First-principles data

B2 iron monoaluminide, +2% uniaxial strain along [001] by DFT-PBEsol => DOS within ~0.2 eV of EF 1.085 states/eV per atom, Fermi velocity averaged over the Fermi surface 3.132 10⁵ m/s, spin polarization P close to the Fermi level -73.33 %, maximum site-projected spin moment 0.737 μB, E_strained − E_unstrained 2.680 meV per atom, σ_uniaxial (tensile > 0) 3.548 GPa; vs observed: unstrained FeAl (Pm-3m): ordered moment = 0 μB (for Fe)
B2 AlCo (Pm-3m) by DFT-PBEsol => DOS within ~0.2 eV of EF 0.500 states/eV per atom, Fermi velocity averaged over the Fermi surface 3.015 10⁵ m/s, shear modulus (VRH average) 117.5 GPa, aggregate Young's modulus Y (VRH) 293.7 GPa, elastic constant C11 300.9 GPa, elastic constant C12 142.2 GPa; vs observed: Young's modulus = 294 GPa (B2)
AgCuAl₂ (Cm), +0.8% uniaxial strain along [001] by DFT-PBE => DOS within ~0.2 eV of EF 0.330 states/eV per atom, Fermi velocity averaged over the Fermi surface 9.875 10⁵ m/s, E_strained − E_unstrained 0.331 meV per atom, σ_uniaxial (tensile > 0) 0.619 GPa
CuZr (Cmcm) by RPBE => DOS within ~0.2 eV of EF 1.000 states/eV per atom, Fermi velocity averaged over the Fermi surface 2.277 10⁵ m/s
ZnZr₂ (I4/mmm) by DFT (LDA) => DOS within ~0.2 eV of EF 1.048 states/eV per atom
ordered Mn₃Sn₀.₅Ge₀.₅C (P4/mmm) by DFT-PBE => DOS within ~0.2 eV of EF 0.759 states/eV per atom, spin polarization P close to the Fermi level -38.62 %, maximum site-projected spin moment 1.272 μB
WSnS₃Se (P3m1), -2% biaxial strain in the (0001) plane by r2SCAN+rVV10 => DOS within ~0.2 eV of EF 0.282 states/eV per atom
Ti₃GaN₄ (P3m1) by DFT-r2SCAN => DOS within ~0.2 eV of EF 0.560 states/eV per atom
MoAg (Cmmm), -2% uniaxial strain along [001] by DFT-PBEsol => DOS within ~0.2 eV of EF 0.725 states/eV per atom, Fermi velocity averaged over the Fermi surface 5.629 10⁵ m/s, E_strained − E_unstrained 4.126 meV per atom, σ_uniaxial (tensile > 0) -3.968 GPa
Cr2P (I41/amd) by DFT-PBE (remark: doubtful: the average over energy may be far from the value at the Fermi level itself, and can even change the other way) => DOS within ~0.2 eV of EF 1.316 states/eV per atom
ZrHfCN (Cm), +3% biaxial strain in the (010) plane by revPBE => DOS within ~0.2 eV of EF 0.267 states/eV per atom, E_strained − E_unstrained 34.53 meV per atom, mean in-plane normal stress in the tension-positive convention 13.97 GPa
Co₃PdSi₄ (R3) by DFT-PBE => DOS within ~0.2 eV of EF 0.434 states/eV per atom
GaSb₃Se₂Te₄ (Cm) by DFT (LDA) (remark: doubtful: the cells may differ in a second way, such as a distortion that only some of them made, so their differences needn't come from the stated change) => DOS within ~0.2 eV of EF 0.160 states/eV per atom
hcp cadmium metal by rSCAN => DOS within ~0.2 eV of EF 0.214 states/eV per atom, Fermi velocity averaged over the Fermi surface 14.64 10⁵ m/s
PtPdNi₂Ge₄ (Pm) by vdW-DF-cx => DOS within ~0.2 eV of EF 0.348 states/eV per atom
PtPdAuCd (P2/m), +3% biaxial strain in the (001) plane by PW91 => DOS within ~0.2 eV of EF 0.518 states/eV per atom, Fermi velocity averaged over the Fermi surface 5.671 10⁵ m/s